Computed values

crystal & symmetry & theory & remark & result & experiment \\
\hline
GdAs31Te16Se32 & Cm & r2SCAN+rVV10 & - & volumetric mass density 5.60 g/cm^3; E$_{compound}$ − E$_{competing}$ phases 17 meV atom⁻¹; cohesive energy 2.96 eV per atom & - \\
YNi$_{2}$ & #191 & r²SCAN & - & V/N 17 Å³ per atom & YNi2 (Fd-3m): volume = 15.26 Å³/atom (diffraction) \\
α'-strontium orthosilicate & - & r²SCAN & - & ΔE$_{f}$ -3.3 eV per atom & formation enthalpy = -2305 kJ/mol (orthorhombic, 298 K) \\
K$_{2}$Sc$_{6}$Se$_{9}$ & #162 & r²SCAN & - & magnetic moment per atom 0.0 μB per atom & - \\
MgPd2In & I4/mmm & r²SCAN & - & volumetric mass density 8.80 g/cm^3; E$_{compound}$ − E$_{competing}$ phases -11 meV atom⁻¹; cohesive energy 3.78 eV per atom; DOS at the Fermi level 0.34 per eV per atom & - \\
CaLaNiTaO$_{6}$ & #7 & HSE06, on the structure from r2SCAN+U & - & high-frequency dielectric constant 4.33 & - \\
MgGa$_{2}$S$_{4}$ (magnesium thiogallate) & #121 & r2SCAN+rVV10 & - & V/N 22 Å³ per atom & MgGa2S4 (C2/c): volume = 20.81 Å³/atom (diffraction) \\
Cs$_{3}$Ti$_{12}$N$_{16}$ & #166 & r²SCAN & - & shear elastic modulus 53 GPa; Young's modulus 141 GPa & - \\
(10$\bar{1}$)-oriented Bi$_{5}$Ti$_{2}$Ta$_{15}$Nb$_{2}$O$_{54}$ surface & #1 & r²SCAN & perhaps lowered by a distortion & γ$_{surf}$ 1.1 J/m2 & - \\
Cu15Sb4BTe20 & I-4 & r²SCAN & - & volumetric mass density 6.20 g/cm^3; E$_{compound}$ − E$_{competing}$ phases 29 meV atom⁻¹; cohesive energy 3.07 eV per atom; DOS at the Fermi level 0.26 per eV per atom & - \\
ScSbO$_{4}$ & #13 & r2SCAN+rVV10 & - & theoretical E$_{gap}$ 2.9 eV & - \\
YB$_{2}$C & #55 & r²SCAN & - & ΔE$_{f}$ -0.6 eV per atom & - \\